Calculated properties

## trigonal Se in P3<sub>1</sub>21, trigonal, +3% biaxial strain in the (0001) plane
PBE+D3(BJ) results
remark: doubtful
static relative permittivity: 19.6
measured: unstrained Se (hexagonal, P3121): static permittivity = 8.5 (300 K)

## cubic PbTiO<sub>3</sub> in Pm-3m, cubic, at 5 GPa
rev-vdW-DF2 results
mean atomic volume: 11.9 Å3/atom
measured: PbTiO3 (P4mm) at ambient pressure: volume = 12.66 Å³/atom (90 K, diffraction)

## tetragonal HfGe<sub>5</sub>N<sub>8</sub> in I-4, tetragonal
GGA-PBE results
mean atomic volume: 12.4 Å3/atom

## monoclinic Mg<sub>3</sub>Al<sub>2</sub>SnO<sub>8</sub> in Cm, monoclinic
r2SCAN+D3(BJ) results
theoretical direct gap E<sub>g</sub>,dir: 3.709 eV

## tetragonal Pb<sub>2</sub>CuCdO<sub>4</sub> in P4/mmm, tetragonal, at 3 GPa
MACE-MPA-0 (machine-learned potential) results
mean atomic volume: 16.3 Å3/atom

## Ge3Si2C in P3m1, -1.5% biaxial strain in the (0001) plane
GFN1-xTB (tight binding) results
density of states within about 0.2 eV of the Fermi energy: 0.096 states/eV per atom
energy relative to the unstrained structure: 4.523 meV per atom
mean in-plane stress (negative in compression): -2.477 GPa

## orthorhombic AlB<sub>3</sub>As<sub>4</sub> in Pmm2, orthorhombic, at 1.5 GPa
r2SCAN+D3(BJ) results
mean atomic volume: 19.1 Å3/atom

## Mg2PI in R3m
r2SCAN+D3(BJ) results
mean atomic volume: 29.4 Å3/atom

## trigonal VSiC<sub>2</sub> in P3m1, trigonal, -0.8% biaxial strain in the (0001) plane
GGA-PBEsol results
mean atomic volume: 10.7 Å3/atom

## Ni2GeSi in Pmn21, +3% uniaxial strain along [100]
GGA-PBE results
mean atomic volume: 13.0 Å3/atom

## rhombohedral Ge<sub>3</sub>Ga<sub>2</sub>Te<sub>6</sub> in R3m, rhombohedral, +2% biaxial strain in the (0001) plane
rev-vdW-DF2 results
out-of-plane strain normal to (0001): -2.281 %

## rutile GeO<sub>2</sub>
PBEsol+D3(BJ) results
remark: without LO-TO splitting
top zone-centre optical mode: 850 1/cm
measured: highest zone-centre phonon = 870 cm⁻¹ (rutile, single crystal, nonpolarized backscattering Raman)

## SnSiC2 in P3m1
LDA results
direction-averaged hole mass m<sub>h</sub> (harmonic mean): 0.531 m_e

## hexagonal Na<sub>3</sub>Bi in P6<sub>3</sub>/mmc, hexagonal
LDA results
lowest ω<sub>opt</sub>(Γ) (< 0 if imaginary): 35.22 1/cm

## HfSn3O8 in P2, on the lattice of HfTi3O8
HSEsol results
theoretical direct gap E<sub>g</sub>,dir: 4.714 eV

## orthorhombic CsGeBr<sub>2</sub>I in Amm2, orthorhombic
PET-MAD-S 1.6 (machine-learned potential) results
remark: without LO-TO splitting
top zone-centre optical mode: 176 1/cm

## Cu in Fm-3m
GGA-PBEsol results
density of states within about 0.2 eV of the Fermi energy: 0.285 states/eV per atom
Fermi-surface average of v<sub>F</sub>: 11.33 10⁵ m/s
ΔE vs. BCC: -37.83 meV per atom

## Zn4TeSSe2 in P3m1, +2% (0001) biaxial strain, out-of-plane dimension fixed
r²SCAN results
direction-averaged hole mass m<sub>h</sub> (harmonic mean): 0.323 m_e
mean in-plane stress (negative in compression): 2.744 GPa

## tetragonal SrPI in I4mm, tetragonal
MACE-MPA-0 (machine-learned potential) results
C<sub>11</sub>: 68.33 GPa
C<sub>12</sub>: 32.43 GPa
C<sub>13</sub>: -0.21 GPa
C<sub>33</sub>: 28.12 GPa
C<sub>44</sub>: -6.05 GPa

## GaAlO<sub>3</sub>, two-dimensional (2D) nanosheet
LAK results
remark: doubtful
E<sub>vac</sub> − E<sub>CBM</sub>: 6.60 eV

## rhombohedral MgPbSe<sub>2</sub> in R3m, rhombohedral
LDA results
remark: without LO-TO splitting
top zone-centre optical mode: 281 1/cm

## tetragonal Ge<sub>3</sub>Si in P-4m2, tetragonal, +1% uniaxial strain along [001]
GGA-PBE results
remark: without LO-TO splitting
top zone-centre optical mode: 381 1/cm

## hexagonal MoCrS<sub>4</sub> in P-6m2, hexagonal
HSEsol results
theoretical direct gap E<sub>g</sub>,dir: 1.092 eV

## tetragonal TlRbPb<sub>2</sub>I<sub>6</sub> in P4/mmm, tetragonal
PET-MAD-S 1.6 (machine-learned potential) results
formation energy: -1.00 eV/atom